Relaxed structures from a DFT study of interstitial Mn in Y2O3 (Ia-3)

They can include metastable forms and reference structures, such as a clean host or a free molecule. Learned potentials proposed many of the starting structures, and made any amorphous part.

A periodic cell (MnO48Y32, charge -2, atomic moments summing to 2.9 μB), relaxed in r2SCAN with forces of up to 0.13 eV/Å left:
81
Lattice="0 0 -10.6087 0 10.6087 0 10.6087 0 0" pbc="T T T"
Mn 10.549 2.677 -9.772
O 3.847 1.382 -9.614
O 6.705 3.923 -9.638
O 1.463 6.73 -9.582
O 9.103 9.209 -9.6
O 9.358 1.329 -9.383
O 1.148 3.976 -9.306
O 6.327 6.792 -9.274
O 4.239 9.119 -9.27
O 6.626 1.029 -9.155
O 3.924 4.273 -9.149
O 9.202 6.418 -9.137
O 1.36 9.535 -9.149
Y 5.279 2.653 -8.327
Y 10.594 7.962 -8.305
Y 2.906 0.084 -8.008
Y 7.687 5.222 -8.032
Y 2.316 5.349 -7.995
Y 8.249 10.583 -8.007
Y 5.289 7.958 -7.665
Y 10.6 2.665 -7.366
O 3.936 6.371 -6.842
O 6.645 9.555 -6.838
O 1.378 0.981 -6.673
O 4.228 1.517 -6.709
O 6.363 3.801 -6.736
O 9.211 4.339 -6.657
O 1.052 6.802 -6.685
O 9.51 9.097 -6.715
O 9.053 1.35 -6.373
O 1.55 3.955 -6.424
O 6.814 6.669 -6.427
O 3.778 9.252 -6.402
Y 5.26 0.015 -5.369
Y 5.322 5.311 -5.375
Y 7.933 3.012 -5.308
Y 2.646 7.633 -5.342
Y 7.931 8.264 -5.344
Y 10.567 10.566 -5.306
Y 2.568 2.349 -5.214
Y 0.081 5.245 -5.203
O 3.922 3.915 -4.359
O 6.765 1.369 -4.301
O 9.124 6.678 -4.284
O 1.457 9.209 -4.31
O 4.258 6.781 -3.989
O 6.307 9.1 -3.983
O 0.955 1.374 -3.931
O 9.482 3.795 -3.917
O 6.667 4.276 -3.852
O 3.901 1.037 -3.843
O 1.393 6.448 -3.799
O 9.177 9.525 -3.844
Y 5.292 2.651 -3.059
Y 10.58 7.964 -3.025
Y 2.935 5.216 -2.757
Y 8.262 5.324 -2.7
Y 2.298 10.579 -2.712
Y 7.592 10.603 -2.692
Y 0.068 2.716 -2.358
Y 5.267 7.934 -2.36
O 9.213 1.033 -1.596
O 6.644 6.356 -1.534
O 3.917 9.542 -1.541
O 6.294 1.47 -1.44
O 4.269 3.805 -1.443
O 1.379 4.345 -1.431
O 9.505 6.844 -1.414
O 1.048 9.088 -1.421
O 1.587 1.358 -1.17
O 9.049 3.975 -1.132
O 3.773 6.675 -1.093
O 6.769 9.227 -1.086
Y 7.867 2.349 -0.089
Y 0.026 10.587 -0.063
Y 2.683 2.974 -0.043
Y 5.262 5.318 -0.046
Y 10.549 5.382 -0.037
Y 7.919 7.632 -0.027
Y 2.642 8.287 -0.035
Y 5.274 10.601 -0.04

A periodic cell (MnO48Y32, atomic moments summing to 2.7 μB), relaxed in r2SCAN with forces of up to 0.12 eV/Å left:
81
Lattice="0 0 -10.6087 0 10.6087 0 10.6087 0 0" pbc="T T T"
O 3.795 1.356 -9.566
O 6.797 3.913 -9.563
O 1.476 6.667 -9.59
O 9.116 9.213 -9.589
O 6.351 6.758 -9.258
O 4.241 9.122 -9.259
O 9.57 1.483 -9.245
O 1.024 3.788 -9.244
O 6.678 1.032 -9.13
O 3.915 4.237 -9.128
O 9.21 6.325 -9.12
O 1.382 9.554 -9.123
Y 5.297 2.633 -8.324
Y 10.601 7.939 -8.333
Y 2.287 5.282 -7.977
Y 3.007 10.578 -7.954
Y 8.309 10.6 -7.978
Y 7.585 5.303 -7.949
Y 5.297 7.942 -7.693
Y 10.6 2.637 -7.62
O 1.383 1.025 -6.814
O 9.211 4.249 -6.812
O 3.887 6.303 -6.826
O 6.707 9.571 -6.831
O 4.248 1.486 -6.703
O 6.349 3.779 -6.705
O 0.983 6.75 -6.715
O 9.615 9.134 -6.716
O 9.113 1.368 -6.356
O 1.482 3.902 -6.358
O 6.712 6.733 -6.311
O 3.877 9.149 -6.316
Y 0.011 0.006 -5.314
Y 5.334 0.057 -5.329
Y 2.64 2.29 -5.312
Y 7.955 2.979 -5.31
Y 5.255 5.201 -5.329
Y 10.587 5.266 -5.314
Y 2.547 7.573 -5.332
Y 8.057 8.308 -5.329
Mn 5.319 7.92 -4.995
O 9.12 6.664 -4.276
O 1.478 9.215 -4.278
O 6.821 1.382 -4.241
O 3.767 3.884 -4.234
O 1.046 1.486 -3.933
O 9.549 3.786 -3.933
O 4.14 6.747 -3.918
O 6.451 9.132 -3.921
O 3.932 1.03 -3.824
O 6.66 4.234 -3.822
O 1.33 6.309 -3.81
O 9.267 9.573 -3.808
Y 5.297 2.634 -2.987
Y 10.603 7.94 -2.993
Y 8.277 5.295 -2.675
Y 2.314 10.583 -2.673
Y 2.959 5.278 -2.643
Y 7.632 10.601 -2.645
Y 10.6 2.635 -2.314
Y 5.297 7.937 -2.268
O 9.234 1.032 -1.491
O 1.356 4.238 -1.49
O 6.673 6.319 -1.493
O 3.92 9.56 -1.495
O 6.347 1.485 -1.377
O 4.246 3.785 -1.376
O 9.553 6.78 -1.39
O 1.041 9.098 -1.388
O 1.496 1.356 -1.062
O 9.097 3.913 -1.061
O 3.801 6.66 -1.029
O 6.792 9.217 -1.032
Y 7.956 2.298 -0.003
Y 2.636 2.972 -0.003
Y 5.298 5.271 -0.013
Y 10.584 5.282 -0.007
Y 7.955 7.587 -0.013
Y 2.64 8.29 -0.013
Y 0.007 10.597 -0.01
Y 5.296 10.607 -0.014

A periodic cell (MnO96Y64, charge +2, atomic moments summing to 4.7 μB), relaxed in r2SCAN:
161
Lattice="-10.6087 -10.6087 0 -10.6087 0 -10.6087 0 -10.6087 -10.6087" pbc="T T T"
O -12.106 -11.989 -20.177
O -14.876 -14.426 -19.843
O -17.291 -16.95 -19.72
Y -13.601 -15.924 -18.579
Y -12.9 -10.605 -18.582
Y -15.898 -13.295 -18.243
Y -10.609 -7.958 -18.215
O -14.52 -11.68 -17.455
O -17.292 -14.876 -17.406
O -9.237 -9.564 -17.407
O -16.957 -19.726 -17.292
O -14.866 -17.406 -17.295
O -11.651 -12.103 -17.293
O -19.728 -17.289 -16.951
O -14.416 -14.542 -16.969
O -12.123 -9.233 -16.95
Y -15.702 -10.543 -15.991
Y -13.275 -18.2 -15.91
Y -15.893 -15.93 -15.91
Y -10.631 -15.886 -15.925
Y -18.565 -13.762 -15.913
Y -13.238 -12.938 -15.922
Y -10.606 -10.609 -15.909
Y -7.956 -8.3 -15.912
O -14.398 -19.842 -14.874
O -17.401 -17.289 -14.873
O -12.104 -14.539 -14.874
O -9.115 -11.989 -14.868
O -14.405 -9.208 -14.852
O -14.863 -12.074 -14.573
O -11.642 -17.406 -14.544
O -16.944 -14.439 -14.535
O -9.563 -9.117 -14.533
O -11.655 -6.797 -14.53
O -14.528 -16.956 -14.421
O -19.838 -14.875 -14.419
O -9.233 -14.885 -14.429
O -11.987 -11.662 -14.419
O -6.675 -9.564 -14.418
Y -15.912 -18.566 -13.609
Y -10.603 -13.262 -13.604
Y -12.919 -15.903 -13.256
Y -8.294 -10.608 -13.263
Y -18.206 -15.923 -13.248
Y -13.59 -10.62 -13.244
Y -3.012 -10.605 -13.243
Y -12.919 -5.314 -13.246
Y -10.616 -18.531 -12.901
Y -5.301 -13.262 -12.915
Y -15.914 -13.241 -12.933
Y -10.604 -7.959 -12.919
O -11.983 -20.164 -12.111
O -9.229 -16.942 -12.085
O -14.538 -14.85 -12.116
O -6.675 -11.654 -12.098
O -17.295 -11.624 -12.081
O -11.99 -9.563 -12.102
O -9.23 -6.341 -12.105
O -11.654 -14.414 -11.985
O -20.178 -12.091 -11.987
O -9.562 -12.107 -11.991
O -14.878 -9.119 -11.992
O -4.255 -9.109 -11.987
O -6.337 -6.785 -11.995
O -11.645 -3.817 -11.982
O -17.398 -14.516 -11.661
O -14.42 -11.986 -11.66
O -12.104 -17.279 -11.65
O -6.795 -14.538 -11.642
O -3.805 -11.989 -11.647
O -9.116 -9.229 -11.648
O -12.1 -6.687 -11.646
Y -7.955 -18.2 -10.582
Y -15.905 -15.895 -10.618
Y -10.615 -15.895 -10.599
Y -13.26 -13.6 -10.608
Y -18.559 -12.926 -10.587
Y -7.961 -12.926 -10.628
Y -15.902 -10.611 -10.586
Y -10.618 -10.611 -10.63
Y -5.272 -10.607 -10.634
Y -0.031 -10.607 -10.582
Y -13.26 -8.3 -10.608
Y -2.652 -8.287 -10.608
Y -7.957 -7.591 -10.634
Y -15.906 -5.315 -10.614
Y -10.614 -5.315 -10.602
Y -13.26 -3.002 -10.608
O -9.123 -14.517 -9.555
O -12.101 -11.986 -9.557
O -17.405 -9.229 -9.568
O -6.772 -9.204 -9.622
O -14.42 -6.687 -9.57
O -3.808 -6.67 -9.567
O -9.117 -3.929 -9.573
O -9.575 -17.394 -9.22
O -14.866 -14.414 -9.231
O -16.958 -12.107 -9.225
O -6.343 -12.091 -9.23
O -11.643 -9.119 -9.224
O -1.049 -9.109 -9.229
O -9.564 -6.812 -9.226
O -11.983 -14.85 -9.1
O -9.226 -11.624 -9.135
O -14.531 -9.563 -9.114
O -3.929 -9.555 -9.105
O -6.683 -6.333 -9.13
O -11.989 -4.262 -9.118
O -9.237 -1.045 -9.118
Y -10.607 -13.242 -8.284
Y -15.916 -7.959 -8.297
Y -5.296 -7.923 -8.316
Y -10.611 -2.653 -8.3
Y -7.581 -10.572 -8.136
Y -8.315 -15.924 -7.968
Y -18.226 -10.607 -7.953
Y -12.931 -10.619 -7.972
Y -8.295 -5.281 -7.982
Y -2.993 -5.294 -7.96
Y -10.622 -7.955 -7.624
Y -5.309 -2.653 -7.612
O -14.533 -11.661 -6.796
O -11.979 -6.365 -6.823
O -1.384 -6.347 -6.795
O -6.679 -4.276 -6.787
O -9.577 -14.439 -6.681
O -9.16 -9.704 -6.652
O -6.389 -9.102 -6.695
O -4.27 -6.798 -6.673
O -9.563 -3.809 -6.689
O -11.658 -12.074 -6.644
O -12.116 -9.209 -6.364
O -9.142 -6.668 -6.386
O -6.816 -11.982 -6.339
O -3.808 -3.93 -6.342
O -6.796 -1.381 -6.348
Y -13.283 -12.937 -5.294
Mn -7.952 -10.784 -5.301
Y -7.957 -8.094 -5.304
Y -2.637 -7.591 -5.306
Y -5.281 -5.278 -5.291
Y -0.019 -5.321 -5.306
Y -7.956 -2.995 -5.304
Y -5.306 0 -5.306
Y -10.816 -10.544 -5.226
O -9.097 -11.981 -4.271
O -6.77 -6.669 -4.221
O -1.496 -3.933 -4.248
O -6.754 -9.707 -3.957
O -9.523 -9.101 -3.913
O -6.348 -3.809 -3.918
O -4.261 -1.494 -3.922
O -12 -11.679 -3.761
O -3.933 -6.364 -3.785
Y -10.624 -13.295 -2.974
Y -5.289 -7.954 -2.983
Y -7.617 -5.281 -2.626
Y -8.333 -10.572 -2.47
O -3.923 -4.262 -1.49
O -6.348 -6.812 -1.381
O -9.141 -9.203 -0.986

A periodic cell (MnO48Y32, charge +2, atomic moments summing to 4.8 μB), relaxed in r2SCAN:
81
Lattice="0 0 -10.6087 0 10.6087 0 10.6087 0 0" pbc="T T T"
Y 10.582 0.037 -10.594
O 3.834 1.4 -9.603
O 6.792 3.944 -9.575
O 9.086 9.259 -9.553
O 1.611 6.732 -9.437
O 9.551 1.52 -9.219
O 1.049 3.813 -9.232
O 6.385 6.826 -9.244
O 4.134 9.022 -9.211
O 6.672 1.044 -9.128
O 3.936 4.245 -9.112
O 9.231 6.337 -9.141
O 1.392 9.472 -8.994
Y 5.337 2.672 -8.309
Y 10.428 7.968 -8.278
Y 2.968 0.204 -7.972
Y 7.617 5.299 -7.969
Y 8.287 0.057 -7.941
Y 2.326 5.155 -7.941
Mn 2.647 7.986 -7.947
Y 10.566 2.684 -7.601
Y 5.476 7.998 -7.635
O 3.901 6.497 -6.919
O 1.358 1.111 -6.798
O 9.232 4.312 -6.782
O 6.672 9.628 -6.77
O 4.245 1.542 -6.679
O 6.352 3.836 -6.691
O 1.161 6.947 -6.7
O 9.518 9.139 -6.667
O 3.678 9.234 -6.475
O 6.816 6.706 -6.358
O 9.112 1.411 -6.335
O 1.461 3.958 -6.309
Y 5.286 0.048 -5.292
Y 10.601 0.028 -5.301
Y 2.633 2.343 -5.272
Y 7.953 3.028 -5.297
Y 5.321 5.319 -5.317
Y 10.592 5.343 -5.28
Y 7.946 8.336 -5.267
Y 2.662 7.661 -5.124
O 6.771 1.402 -4.274
O 3.82 3.959 -4.284
O 9.109 6.718 -4.25
O 1.49 9.271 -4.217
O 1.028 1.518 -3.917
O 9.573 3.858 -3.926
O 4.293 6.795 -3.929
O 6.317 9.155 -3.932
O 3.911 1.079 -3.809
O 6.676 4.3 -3.831
O 1.369 6.384 -3.787
O 9.218 9.601 -3.811
Y 5.305 2.679 -3.001
Y 10.573 7.996 -2.984
Y 7.601 0.032 -2.653
Y 3 5.293 -2.655
Y 2.294 0.062 -2.645
Y 8.302 5.324 -2.649
Y 10.598 2.676 -2.3
Y 5.33 7.969 -2.317
O 9.227 1.055 -1.471
O 1.383 4.277 -1.492
O 6.685 6.363 -1.491
O 3.924 9.581 -1.514
O 6.33 1.498 -1.376
O 4.267 3.838 -1.385
O 9.586 6.81 -1.37
O 1.002 9.169 -1.371
O 3.804 6.694 -1.082
O 6.794 9.246 -1.052
O 1.474 1.397 -1.017
O 9.132 3.954 -1.028
Y 2.632 8.304 -0.172
Y 5.311 0.012 -0.02
Y 7.951 2.327 -0.004
Y 2.66 3.013 -0.029
Y 0.008 5.308 -0.009
Y 5.302 5.327 -0.001
Y 7.958 7.628 -0.035

A periodic cell (MnO48Y32, charge +2, atomic moments summing to 4.7 μB), relaxed in r2SCAN with forces of up to 0.11 eV/Å left:
81
Lattice="0 0 -10.6087 0 10.6087 0 10.6087 0 0" pbc="T T T"
O 6.779 3.931 -9.572
O 1.484 6.708 -9.581
O 9.125 9.237 -9.581
O 3.785 1.409 -9.541
O 9.575 1.494 -9.237
O 1.011 3.836 -9.235
O 6.31 6.784 -9.24
O 4.402 9.282 -9.16
O 1.359 9.544 -9.155
O 6.671 1.048 -9.106
O 3.888 4.329 -9.148
O 9.206 6.359 -9.131
Y 5.255 2.839 -8.332
Y 10.589 7.93 -8.318
Y 2.793 0.012 -7.964
Mn 5.491 0.01 -7.961
Y 8.447 0.009 -7.963
Y 2.257 5.313 -7.963
Y 7.619 5.316 -7.963
Y 10.59 2.699 -7.61
Y 5.256 7.79 -7.595
O 1.356 1.084 -6.772
O 4.404 1.346 -6.766
O 9.204 4.269 -6.795
O 3.887 6.3 -6.78
O 6.671 9.58 -6.819
O 6.313 3.845 -6.687
O 1.013 6.795 -6.693
O 9.579 9.137 -6.689
O 6.779 6.697 -6.352
O 3.783 9.218 -6.387
O 9.125 1.393 -6.345
O 1.482 3.922 -6.344
Y 10.588 0.023 -5.267
Y 2.64 2.324 -5.299
Y 7.927 2.985 -5.311
Y 5.292 5.309 -5.273
Y 10.589 5.301 -5.297
Y 2.609 7.607 -5.303
Y 7.979 8.292 -5.305
Y 5.224 10.535 -5.107
O 6.755 1.352 -4.263
O 3.798 3.928 -4.27
O 9.102 6.691 -4.269
O 1.48 9.246 -4.272
O 1.052 1.53 -3.937
O 9.534 3.811 -3.935
O 4.24 6.815 -3.932
O 6.372 9.078 -3.918
O 3.894 1.064 -3.788
O 6.671 4.267 -3.817
O 1.357 6.348 -3.817
O 9.23 9.566 -3.811
Y 5.301 2.695 -3.004
Y 10.601 7.946 -2.995
Y 2.258 0.008 -2.661
Y 7.642 0.013 -2.66
Y 2.969 5.317 -2.657
Y 8.288 5.312 -2.656
Y 10.595 2.681 -2.322
Y 5.296 7.938 -2.314
O 9.23 1.059 -1.503
O 1.357 4.277 -1.504
O 6.671 6.366 -1.503
O 3.893 9.569 -1.529
O 6.369 1.549 -1.399
O 4.237 3.813 -1.387
O 9.532 6.821 -1.383
O 1.05 9.103 -1.38
O 6.759 9.275 -1.059
O 1.481 1.383 -1.05
O 9.104 3.939 -1.043
O 3.8 6.701 -1.044
Y 5.228 0.09 -0.208
Y 10.591 0 -0.046
Y 7.976 2.338 -0.015
Y 2.607 3.021 -0.01
Y 5.295 5.317 -0.048
Y 10.591 5.331 -0.023
Y 7.927 7.643 -0.002
Y 2.638 8.306 -0.023

A periodic cell (MnO48Y32, charge +4, net moment 3 μB), relaxed in HSE06:
81
Lattice="0 0 -10.6087 0 10.6087 0 10.6087 0 0" pbc="T T T"
O 3.833 1.362 -9.616
O 6.79 3.937 -9.566
O 9.121 9.264 -9.541
O 1.83 6.821 -9.275
O 6.423 6.827 -9.259
O 9.55 1.524 -9.219
O 1.062 3.849 -9.237
O 6.672 1.031 -9.145
O 3.951 4.207 -9.109
O 9.268 6.321 -9.139
O 3.966 8.799 -9.117
O 1.483 9.304 -8.777
Y 5.347 2.653 -8.308
Y 10.372 7.976 -8.237
Y 2.924 0.258 -7.964
Y 2.366 5.1 -7.95
Y 7.622 5.288 -7.973
Mn 2.645 7.985 -7.955
Y 8.281 0.067 -7.936
Y 5.53 7.99 -7.678
Y 10.557 2.702 -7.602
O 3.804 6.67 -7.149
O 1.343 1.149 -6.8
O 9.232 4.324 -6.764
O 1.331 7.177 -6.798
O 6.633 9.644 -6.77
O 4.232 1.504 -6.675
O 6.353 3.831 -6.689
O 9.48 9.137 -6.652
O 3.448 9.142 -6.642
O 6.778 6.701 -6.371
O 9.113 1.418 -6.343
O 1.464 3.997 -6.294
Y 10.597 0.033 -5.295
Y 5.344 0.111 -5.261
Y 2.629 2.348 -5.261
Y 7.962 3.02 -5.301
Y 5.383 5.288 -5.259
Y 7.926 8.335 -5.256
Y 10.562 5.288 -5.22
Y 2.654 7.703 -5.072
O 6.773 1.412 -4.266
O 3.838 3.958 -4.297
O 9.104 6.716 -4.249
O 1.493 9.286 -4.18
O 4.308 6.798 -3.969
O 1.036 1.516 -3.91
O 9.57 3.857 -3.916
O 6.304 9.174 -3.931
O 3.914 1.08 -3.804
O 6.686 4.295 -3.828
O 1.366 6.397 -3.824
O 9.211 9.594 -3.814
Y 5.301 2.687 -2.991
Y 10.561 8.001 -2.982
Y 7.611 0.027 -2.658
Y 3 5.283 -2.675
Y 2.294 0.073 -2.625
Y 8.294 5.328 -2.639
Y 10.603 2.668 -2.306
Y 5.341 7.964 -2.321
O 9.219 1.059 -1.469
O 1.382 4.276 -1.497
O 6.692 6.371 -1.488
O 3.929 9.568 -1.478
O 6.334 1.497 -1.383
O 4.259 3.84 -1.391
O 9.6 6.792 -1.37
O 0.986 9.166 -1.335
O 3.802 6.679 -1.121
O 6.798 9.247 -1.053
O 1.458 1.397 -1.003
O 9.133 3.944 -1.032
Y 2.639 8.262 -0.229
Y 5.34 0.065 -0.078
Y 10.525 0.064 -0.036
Y 7.944 2.335 0.001
Y 2.666 3.008 -0.04
Y 5.307 5.322 -0.006
Y 10.565 5.25 -0.037
Y 7.976 7.629 -0.047

A periodic cell (MnO48Y32, charge +3, net moment 4 μB), relaxed in HSE06:
81
Lattice="0 0 -10.6087 0 10.6087 0 10.6087 0 0" pbc="T T T"
O 3.763 1.337 -9.561
O 1.495 6.673 -9.578
O 9.142 9.242 -9.623
O 7.104 3.761 -9.303
O 1.101 3.792 -9.248
O 6.38 6.752 -9.227
O 4.24 9.077 -9.225
O 1.366 9.574 -9.15
O 9.272 1.782 -9.13
O 3.973 4.26 -9.14
O 9.257 6.394 -9.122
O 6.642 1.072 -9.049
Y 5.111 2.577 -8.305
Y 0.044 7.955 -8.316
Mn 7.951 2.621 -7.971
Y 2.337 5.325 -7.977
Y 8.218 10.386 -8.009
Y 7.702 5.477 -7.916
Y 2.968 10.546 -7.948
Y 0.188 2.688 -7.62
Y 5.264 7.914 -7.611
O 9.279 4.2 -6.864
O 1.331 1.004 -6.786
O 6.649 3.468 -6.809
O 3.94 6.297 -6.775
O 6.659 9.475 -6.805
O 4.202 1.47 -6.678
O 1.069 6.796 -6.701
O 9.537 9.117 -6.699
O 8.813 1.502 -6.631
O 1.544 3.925 -6.366
O 6.776 6.625 -6.303
O 3.813 9.199 -6.348
Y 2.641 2.279 -5.274
Y 0.035 5.307 -5.314
Y 2.656 7.59 -5.303
Y 7.944 8.273 -5.278
Y 0.029 10.525 -5.287
Y 5.303 10.584 -5.311
Y 5.27 5.318 -5.24
Y 7.998 2.96 -5.093
O 3.814 3.898 -4.256
O 9.14 6.669 -4.288
O 1.469 9.217 -4.286
O 6.813 1.34 -4.219
O 1.006 1.453 -3.945
O 9.625 3.831 -3.918
O 4.28 6.75 -3.925
O 6.343 9.096 -3.925
O 3.916 1.019 -3.829
O 6.681 4.233 -3.828
O 1.396 6.339 -3.824
O 9.224 9.544 -3.831
Y 5.273 2.614 -3.004
Y 0.004 7.926 -3.008
Y 2.993 5.286 -2.651
Y 8.319 5.331 -2.666
Y 7.597 10.541 -2.653
Y 2.313 10.587 -2.664
Y 0.035 2.649 -2.316
Y 5.303 7.946 -2.307
O 9.235 1.029 -1.495
O 1.392 4.244 -1.488
O 6.691 6.328 -1.488
O 3.913 9.536 -1.491
O 6.292 1.432 -1.4
O 4.302 3.809 -1.373
O 9.572 6.775 -1.393
O 1.027 9.124 -1.392
O 1.493 1.367 -1.061
O 9.105 3.923 -1.101
O 3.838 6.656 -1.03
O 6.776 9.203 -1.027
Y 7.922 2.305 -0.232
Y 0.036 10.559 -0.073
Y 2.664 2.984 -0.043
Y 0.004 5.288 -0.007
Y 5.278 5.346 -0.031
Y 7.972 7.596 -0.039
Y 2.65 8.284 -0.014
Y 5.271 10.566 -0.003

A periodic cell (MnO48Y32, charge +2, net moment 5 μB), relaxed in HSE06 with forces of up to 0.13 eV/Å left:
81
Lattice="0 0 -10.6087 0 10.6087 0 10.6087 0 0" pbc="T T T"
Y 2.624 2.988 -10.602
O 3.828 1.394 -9.565
O 6.784 3.922 -9.568
O 1.471 6.698 -9.559
O 9.092 9.219 -9.525
O 1.009 3.846 -9.223
O 6.32 6.791 -9.218
O 4.274 9.139 -9.223
O 6.668 1.086 -9.145
O 9.706 1.346 -9.144
O 3.9 4.266 -9.12
O 9.191 6.303 -9.134
O 1.369 9.582 -9.092
Y 5.288 2.7 -8.307
Y 10.562 7.786 -8.323
Mn 0.184 0.011 -7.951
Y 2.314 5.315 -7.95
Y 7.559 5.313 -7.95
Y 3.155 0.009 -7.95
Y 8.096 0.012 -7.95
Y 10.56 2.845 -7.577
Y 5.286 7.929 -7.592
O 1.369 1.048 -6.808
O 9.192 4.328 -6.763
O 3.901 6.361 -6.781
O 9.703 9.283 -6.757
O 6.67 9.542 -6.757
O 4.271 1.491 -6.678
O 6.317 3.839 -6.681
O 1.007 6.781 -6.677
O 9.094 1.41 -6.373
O 1.472 3.93 -6.343
O 6.786 6.707 -6.334
O 3.829 9.236 -6.333
Y 5.289 0.001 -5.258
Y 2.672 2.336 -5.287
Y 7.911 3.025 -5.294
Y 5.285 5.33 -5.282
Y 10.598 5.319 -5.257
Y 2.624 7.639 -5.302
Y 7.932 8.303 -5.271
Y 10.536 0.083 -5.096
O 6.782 1.385 -4.252
O 3.8 3.936 -4.259
O 9.107 6.703 -4.256
O 1.453 9.271 -4.241
O 1.063 1.541 -3.907
O 9.538 3.818 -3.917
O 4.226 6.816 -3.918
O 6.354 9.109 -3.92
O 3.924 1.059 -3.806
O 6.662 4.274 -3.804
O 1.366 6.37 -3.805
O 9.198 9.568 -3.782
Y 5.288 2.681 -2.985
Y 10.599 7.937 -2.99
Y 2.336 0.013 -2.644
Y 7.561 0.008 -2.644
Y 2.983 5.312 -2.648
Y 8.272 5.317 -2.647
Y 10.605 2.695 -2.302
Y 5.295 7.946 -2.306
O 9.198 1.064 -1.511
O 1.366 4.264 -1.484
O 6.662 6.352 -1.484
O 3.923 9.566 -1.488
O 6.356 1.523 -1.372
O 4.228 3.816 -1.371
O 9.542 6.809 -1.373
O 1.065 9.085 -1.385
O 1.449 1.355 -1.047
O 9.105 3.925 -1.038
O 3.798 6.693 -1.036
O 6.781 9.245 -1.036
Y 10.532 10.542 -0.198
Y 5.285 0.022 -0.037
Y 7.935 2.326 -0.015
Y 5.284 5.303 -0.007
Y 10.595 5.306 -0.03
Y 7.913 7.605 -0.001
Y 2.673 8.294 -0.001

A periodic cell (MnO48Y32, charge +1, net moment 4 μB), relaxed in HSE06 with forces of up to 0.15 eV/Å left:
81
Lattice="0 0 -10.6087 0 10.6087 0 10.6087 0 0" pbc="T T T"
Y 10.572 0.018 -10.583
Y 7.92 2.253 -10.581
Y 5.348 5.235 -10.577
Y 7.909 7.623 -10.571
Y 2.628 8.478 -10.585
Y 5.31 10.601 -10.58
Y 2.667 2.936 -10.545
Y 10.296 5.184 -10.473
O 3.815 1.347 -9.527
O 6.818 3.897 -9.536
O 1.514 6.693 -9.489
O 9.101 9.228 -9.532
O 9.54 1.49 -9.198
O 1.013 3.806 -9.195
O 6.322 6.757 -9.203
O 4.263 9.129 -9.195
O 6.681 1.008 -9.092
O 1.364 9.585 -9.091
O 3.955 4.197 -9.041
O 9.18 6.372 -9.033
Y 10.595 7.97 -8.26
Y 5.316 2.607 -8.25
Y 2.323 5.243 -7.869
Y 7.585 5.28 -7.904
Y 3.005 10.596 -7.905
Y 8.293 10.589 -7.908
Y 10.595 2.607 -7.563
Y 5.297 7.942 -7.588
O 1.373 1.003 -6.755
O 9.22 4.228 -6.78
O 3.929 6.328 -6.765
O 6.686 9.534 -6.759
O 4.264 1.451 -6.656
O 6.361 3.783 -6.655
O 1.042 6.77 -6.679
O 9.565 9.095 -6.647
O 9.12 1.346 -6.303
O 1.477 3.887 -6.306
O 6.799 6.664 -6.32
O 3.814 9.205 -6.322
Y 2.642 2.246 -5.3
Y 7.961 2.961 -5.272
Y 5.337 5.28 -5.314
Y 10.582 5.29 -5.296
Y 2.637 7.603 -5.303
Y 7.967 8.277 -5.259
Y 5.307 10.574 -5.275
Y 10.598 10.565 -5.25
O 3.85 3.862 -4.327
O 6.799 1.342 -4.229
O 9.125 6.66 -4.213
O 1.491 9.192 -4.211
O 1.028 1.481 -3.889
O 9.555 3.802 -3.897
O 1.397 6.29 -3.855
O 4.269 6.76 -3.914
O 6.345 9.085 -3.89
O 3.916 1.017 -3.796
O 6.673 4.23 -3.796
O 9.239 9.511 -3.757
Y 5.311 2.604 -2.986
Y 3.057 5.231 -2.865
Y 0.035 7.884 -2.909
Y 2.28 0.01 -2.638
Y 8.263 5.297 -2.648
Y 7.617 10.572 -2.631
Y 10.588 2.643 -2.283
Y 5.299 7.95 -2.285
O 9.218 1.045 -1.476
O 6.643 6.333 -1.466
O 3.908 9.569 -1.464
O 6.335 1.462 -1.359
O 4.229 3.796 -1.391
O 1.371 4.338 -1.416
O 1.008 9.188 -1.352
O 9.488 6.744 -1.305
O 1.469 1.411 -1.02
O 9.044 3.876 -1.045
O 3.81 6.679 -0.99
O 6.772 9.213 -1.021
Mn 2.218 5.778 -0.401
